NaGaO2 (R-3m, rhombohedral) by r2SCAN -> volume 10.2 Å3/atom; vs measured: NaGaO2 (Pna21): volume = 13.12 Å³/atom (diffraction)
ThNCl (R-3m) by HSE06 -> calculated band-gap energy 3.03 eV; vs measured: ThNCl (P4/nmm): band gap = 3.79 eV (UV-vis diffuse reflectance)
Ca2ZnO2I2 (C2/m) by PBEsol -> conduction-band effective mass 0.32 mₑ
MgB2GeN4 (I-42m, tetragonal) by r2SCAN (remark: without LO-TO splitting) -> highest phonon wavenumber at q = 0 (without LO–TO splitting) 938 1/cm
La2Zn2PSbO2 (P4mm), -1.5% uniaxial strain along [100] by LDA -> energy difference ΔE with respect to the unstrained lattice 1.872 meV per atom, stress along the uniaxial loading direction (positive for tension) -2.218 GPa
AuSn2 (R-3m, rhombohedral) by HISS (remark: doubtful; without LO-TO splitting) -> highest phonon wavenumber at q = 0 (without LO–TO splitting) 105 1/cm
Nb6Pt3CuNi2 (C2/m) by PBEsol -> polycrystalline longitudinal elastic wave velocity vl 5.309 km/s, shear sound speed (polycrystalline) 2.688 km/s, Debye temperature derived from elastic moduli 363.9 K
Ta2Ru3C2N3 (P3m1, trigonal) by HSE06 (remark: doubtful: it includes the strain energy of another functional's geometry) -> heat of formation 0.14 eV/atom
Ca2In2I5Cl (Amm2) by TASK -> hole effective mass mh* harmonically averaged over directions 1.391 mₑ
ordered Ga0.2Al0.8As (Cm, monoclinic) by r2SCAN (remark: without LO-TO splitting) -> highest phonon wavenumber at q = 0 (without LO–TO splitting) 375 1/cm
Ti3Fe2Ga3 (P-62m) by r2SCAN -> crystal density 6.785 g/cm³, average nearest-neighbor distance 2.528 Å, lattice constant a 6.638 Å, lattice parameter c 2.979 Å, average distance from the Fe site to its 9 nearest neighbors 2.522 Å
HfSc3Ga4Sb4 (I4mm, tetragonal), fixed HfTi3Ga4Sb4 cell by OFR2 -> calculated band-gap energy 0.00 eV
KTiO3 (C2/m, monoclinic) by HSE06 -> average distance from the Ti site to its 6 nearest neighbors 1.992 Å
4H-SnS2 (P63mc) by PET-OMat-S+D3(BJ) (machine-learned potential) -> volume 22.7 Å3/atom
ZrAuZn (Amm2, orthorhombic) by r2SCAN -> volume 17.7 Å3/atom
Cs2MoOBr5 (I4mm, tetragonal), -3% biaxial strain parallel to (001) by N12-SX -> calculated band-gap energy 2.10 eV
NbNi2Al (P4/mmm) by r2SCAN -> electronic density of states near the Fermi level (within about 0.2 eV) 0.674 states/eV per atom, average band velocity magnitude at EF 4.304 10⁵ m/s, Drude plasma energy ħω_p averaged over directions 6.143 eV, basal-plane Drude plasma energy ħω_p 6.655 eV, ρ0λ averaged over transport directions 7.519 10⁻¹⁶ Ω m², ρλ perpendicular to the c-axis 6.295 10⁻¹⁶ Ω m²
ordered AlSCl0.5Br0.5 (Cm, monoclinic), biaxially strained by +2.4% in the (010) plane, cell otherwise fixed by r²SCAN+D3(BJ) (remark: without LO-TO splitting) -> highest phonon wavenumber at q = 0 (without LO–TO splitting) 568 1/cm
Hf2PtNiGe2 (R3m, rhombohedral), fixed Ti2PtNiGe2 cell by HSE06 (remark: without LO-TO splitting) -> highest phonon wavenumber at q = 0 (without LO–TO splitting) 295 1/cm
Mn2CoGe (F-43m, cubic) by LDA -> electronic density of states near the Fermi level (within about 0.2 eV) 0.878 states/eV per atom, average band velocity magnitude at EF 1.273 10⁵ m/s, near-EF spin polarization 89.12 %, max. atomic spin moment ms 2.407 μ_B
AuInTe2 (I-42d, tetragonal) by MACE-MPA-0 (machine-learned potential) -> Voigt–Reuss–Hill shear modulus 10.99 GPa, Hill-averaged Young's modulus 30.39 GPa, elastic stiffness coefficient c11 52.23 GPa, elastic stiffness coefficient c12 38.22 GPa, elastic stiffness coefficient c13 39.22 GPa, elastic stiffness coefficient c33 50.98 GPa
TiRuPt (P63/mmc, hexagonal) by PET-OMAD-S (machine-learned potential) -> elastic stiffness coefficient c44 64.14 GPa, νH 0.371, polycrystalline longitudinal elastic wave velocity vl 4.909 km/s, shear sound speed (polycrystalline) 2.221 km/s, Debye temperature derived from elastic moduli 305.8 K
zinc-blende ZnSe (F-43m) by r2SCAN -> calculated band-gap energy 1.87 eV; vs measured: band gap = 2.8 eV (cubic)
Ti2TaCu3 (Pmmm, orthorhombic) by PBEsol -> heat of formation 0.00 eV/atom